## CuPt-ordered Ga2PAs [R3m], (11-20) surface, 5.8 Å film
HSE06@PBE results
electron affinity: 4.7 eV

## Sc2Ge2S5 [No. 164]
DFT-HSE06 results
calculated smallest direct gap: 1.370 eV

## CdZnSSe [No. 26], neutral Zn monovacancy (V_Zn), 32-atom simulation cell
DFT (LDA) results
remark: doubtful: the moment doesn't fit the electron count, so bands are partly filled on this k-mesh
net spin moment of the cell: 0.530 μB
largest spin moment on one atom: 0.090 μB

## HfZr3O8 [No. 25], neutral antisite Hf on the Zr sublattice (Hf_Zr) (site 1 of 2), 24-atom simulation cell
DFT-PBE results
calculated widest gap near the Fermi level: 4.243 eV
calculated gap between filled and empty levels: 4.243 eV

## GaSc2AlB2N6 [No. 8]
DFT-PBE results
remark: doubtful
hole mass (harmonic mean over directions): 1.250 m_e

## beta-Ge3N4 (0001) surface [No. 176], 4.7 Å thin film
PBE+D3 results
remark: doubtful: it includes the strain energy of another functional's geometry
surface energy: 2.1 J/m2

## alpha-SnSe [No. 62], isolated sheet, 3-layer stack
rev-vdW-DF2 results
remark: doubtful: the k-points may have missed a band edge, or a crossing of bands
electron affinity: 3.8 eV
experimental value: SnSe (orthorhombic (GeS-type, Pnma)): electron affinity = 4.03 eV ((100) face, photoemission plus optical absorption)

## rock-salt TiC [Fm-3m], (110) surface, 12.3 Å film
vdW-DF2 results
density of states within about 0.2 eV of the Fermi level: 0.377 states/eV per atom

## InTe (0 1 0) surface [No. 12], 4.4 Å thin film
DFT-HSE06 results
ionization energy: 5.4 eV

## Bi2Se3, neutral Se monovacancy (V_Se) (3-fold site) in a sheet, 35-atom simulation cell
PBE+D3 results
calculated widest gap near the Fermi level: 0.543 eV
calculated gap between filled and empty levels: 0.540 eV

## GaAlN2 [No. 156], neutral Ga monovacancy (V_Ga) (site 1 of 2), 32-atom simulation cell
DFT-PBEsol results
mean outward shift of the defect site's first shell of neighbours: 0.183 Å
largest shift of a host atom: 0.237 Å

## Mg2CdZnO4 [No. 160]
DFT-PBE results
lattice constant a: 3.104 Å
lattice constant c: 30.89 Å
density: 5.613 g/cm³
mean distance to the nearest neighbour: 2.175 Å
shortest distance between two atoms: 2.134 Å

## Pb3C2Ge [P3m1], (11-20) surface, 4.0 Å film
DFT-r2SCAN results
ionization energy: 4.8 eV

## LiIn [Pm-3m]
optB86b-vdW results
calculated band gap: 0.0 eV

## WMoSe2S2 [No. 156], neutral Se monovacancy (V_Se) (site 3 of 4), pure-element reservoirs, 36-atom supercell
r²SCAN+rVV10 results
defect formation energy: 2.8 eV

## InGaSe2 [P-3m1], sheet, 3 layers
PBE+D3(BJ) results
mean distance to the nearest neighbour: 2.571 Å
height between the outermost atoms: 21.52 Å
mean spacing of the layers: 8.196 Å

## Si3C2Ge [C2], (100) surface, 10.2 Å film
DFT (LDA) results
electron affinity: 4.8 eV

## Li (1 1 0) surface [No. 229], 9.7 Å thin film
DFT-r2SCAN results
surface energy: 0.5 J/m2

## MgScSe2I (1 0 0) surface [No. 119], 8.5 Å thin film
DFT-PBEsol results
mean distance to the nearest neighbour: 2.635 Å
distance between the film's outermost nuclei: 6.874 Å
shortest distance between two atoms: 2.447 Å

## MgP2SnS6 [No. 5], isolated sheet, number of layers: 1
DFT (LDA) results
calculated band gap: 1.8 eV

## TiGeSi2O8 [No. 5]
DFT-r2SCAN results
density: 2.666 g/cm³
mean distance to the nearest neighbour: 1.645 Å
lattice constant a: 7.293 Å
lattice constant b: 7.278 Å
lattice constant c: 7.151 Å
β of the conventional cell: 90.88 °

## VGeO4 (1 0 0) surface [No. 65], 12.7 Å thin film
DFT-PBEsol results
surface energy: 0.8 J/m2

## Sb4SSe2Te3, isolated sheet
r²SCAN+rVV10 results
remark: doubtful
ionization energy: 5.4 eV

## B27 TiSi (1 0 0) surface, 9.7 Å thin film
DFT-PBEsol results
density of states within about 0.2 eV of the Fermi level: 0.559 states/eV per atom

## Na5Cl3Br2 [C2/m], (001) surface, 12.8 Å film
DFT-PBEsol results
electron affinity: 2.1 eV

## Bi4SSe5, isolated sheet
PBE0@PBE results
remark: doubtful
ionization energy: 6.6 eV

## K5Sr2Sb3 [I4/mmm]
HSE06@PBE results
calculated band gap: 1.1 eV

## β-TeO3
HSE06@PBE results
calculated widest gap near the Fermi level: 2.396 eV
calculated gap between filled and empty levels: 2.396 eV
experimental value: band gap = 3.1 eV (reanalysis of a published diffuse reflectance spectrum)

## Co4HfZrSi4 [No. 123]
DFT (LDA) results
density of states within about 0.4 eV of the Fermi level: 0.590 states/eV per atom

## V2NbTa2C5 (0 1 0) surface [No. 71], 4.4 Å thin film
PET-OMat-S (machine-learned potential) results
surface energy: 1.3 J/m2

## GaAlNAs [No. 156], neutral antisite Ga on the Al sublattice (Ga_Al) (next to 4 N), 32-atom simulation cell
rev-vdW-DF2 results
density of states within about 0.4 eV of the Fermi level: 0.104 states/eV per atom

## 3R-NbSe2, isolated sheet, 2-layer stack
DFT-PBE results
density of states within about 0.2 eV of the Fermi level: 0.868 states/eV per atom